DFT results

rhombohedral LaAlO<sub>3</sub> [R-3c], uniaxial strain ∥ [0001]: +1%; HSE06+D3(BJ); calculated band gap E<sub>g</sub> 5.5 eV [observed: unstrained LaAlO3 (R-3c): band gap = 5.6 eV (single crystal, optical measurement)]
O3 Sn1 Sr1 [R-3], -3% axial strain along [0001] at fixed cross-section; MACE-MPA-0 (machine-learned potential); strain-induced change in total energy 6.271 meV/atom; uniaxial stress (tension positive) -4.512 GPa